Simulation summary

With HSE06, we obtain for cubic AlNiFeMn (F-43m, #216) a net magnetization of 1.03 μB/atom.
Calculations on 19H-silicon carbide (P3m1, #156) with PET-OMAD-S (machine-learned potential) yield a volume of 10.4 Å³ per atom. Measurements on it find a volume of 10.34 Å³/atom (diffraction).
With BLYP, we obtain for orthorhombic Mo₆BC₃ (Amm2, #38) an average DOS within approximately ±0.2 eV of the Fermi level of 0.573 states/eV per atom.
Calculations on monoclinic AlCo₂CuO₄ (C2/m, #12) (under biaxial strain of +1.5% in the (001) plane, other dimensions fixed) with PET-OMAD-S (machine-learned potential) yield an energy relative to the unstrained structure of 6.724 meV atom⁻¹ and an avg. in-plane stress (+ = tension) of 7.099 GPa.
With SevenNet-0+D3(BJ) (machine-learned potential), we obtain for monoclinic Ga₂Cu₃ScO₆ (C2/m, #12) a volume of 11.7 Å³ per atom.
With PBEsol, we obtain for tetragonal CaLi₄N₂ (I4₁/amd, #141) a volume of 12.6 Å³ per atom.
Calculations on tetragonal Ti₂CaBaO₆ (I-42m, #121) (lattice parameters set to SrCaTi₂O₆ values) with PBE yield a calculated min. direct gap of 2.275 eV.
With PET-OMat-S (machine-learned potential), we obtain for hexagonal Au₆BSi₂ (P-62m, #189) a stiffness matrix element C11 of 57.28 GPa, a stiffness matrix element C12 of 68.64 GPa, a stiffness matrix element C13 of 55.11 GPa, a stiffness matrix element C33 of 207.3 GPa and a stiffness matrix element C44 of -4.79 GPa.
Calculations on tetragonal BeS (beryllium sulphide) (P4₂/mnm, #136) with GLLB-SC yield a mh* (harmonic average over directions) of 0.692 m_0.
Calculations on Mn2RuCo (Pmmm) with r2SCAN (remark: doubtful: it includes the strain energy of another functional's geometry) yield a ΔEf of 0.23 eV per atom.
Calculations on Ga2AlP3 (I-4m2) with PBEsol yield a volume of 20.2 Å³ per atom.
With MACE-MPA-0 (machine-learned potential), we obtain for monoclinic MoSnZr₂Se₈ (P2/m, #10) (remark: doubtful: it includes the strain energy of another functional's geometry) a ΔEf of -0.81 eV per atom.
Calculations on B20 iron monosilicide (P = 4 GPa) with PET-OMAD-S (machine-learned potential) yield a volume of 10.5 Å³ per atom.
Calculations on zinc-blende aluminum arsenide with GW (G0W0 from PBE) yield a calculated band-gap energy of 2.04 eV. As measured, it has a band gap of 2.1 eV (zinc blende, photoresponse of surface barrier contact).
With LDA, we obtain for orthorhombic PtWSe₄ (Pmn2₁, #31) an average DOS within approximately ±0.4 eV of the Fermi level of 0.533 states/eV per atom.
Calculations on Bi4S3Te3 (R3m) (+0.5% biaxial strain in the (0001) plane) with PBE+D3(BJ) (remark: doubtful: the gap is so narrow that the bands may be inverted) yield a mh* (harmonic average over directions) of 0.478 m_0.
With PBE, we obtain for orthorhombic VTi₃Si₄ (Pmmm, #47) a ΔEf of -0.47 eV per atom.
Calculations on tetragonal Sr₂H₂ClBr (P4mm, #99) with PET-OMAD-S (machine-learned potential) yield a bulk modulus of 37 GPa.
With PBE, we obtain for rhombohedral ordered ZnSe₀.₅Te₀.₅ (R3m, #160) a volumetric mass density of 5.277 g/cc, a mean nearest-neighbor separation of 2.534 Å, a lattice parameter a of 4.221 Å, a unit cell dimension c of 20.64 Å and a mean distance d_avg of the 4 nearest atoms from the Zn site of 2.585 Å.
Calculations on ZnCdSb2O7 (Imma) with PBE yield a mh* (harmonic average over directions) of 3.027 m_0.
Calculations on zinc-blende germanium carbide (F-43m, #216) (-0.75% isotropic strain within the (110) plane) with PBEsol yield a mh* (harmonic average over directions) of 0.356 m_0, an energy relative to the unstrained structure of 2.017 meV atom⁻¹ and an avg. in-plane stress (+ = tension) of -3.549 GPa.
Calculations on tetragonal SnZn₃Te₄ (P4/mmm, #123) with PBE (remark: without LO-TO splitting) yield a highest optical phonon frequency at Γ of 137 1/cm.
With PBE, we obtain for Ga3AlP2Bi2 (Amm2) a volume of 26.5 Å³ per atom.
With HSE06@PBE, we obtain for orthorhombic Bi₂Se₃ (bismuth triselenide) (Pnma, #62) (under biaxial strain of -2.4% in the (010) plane, other dimensions fixed) a calculated band-gap energy of 1.17 eV. Experimentally, unstrained Bi2Se3 (tetradymite type, R-3m) has a band gap of 0.28 eV.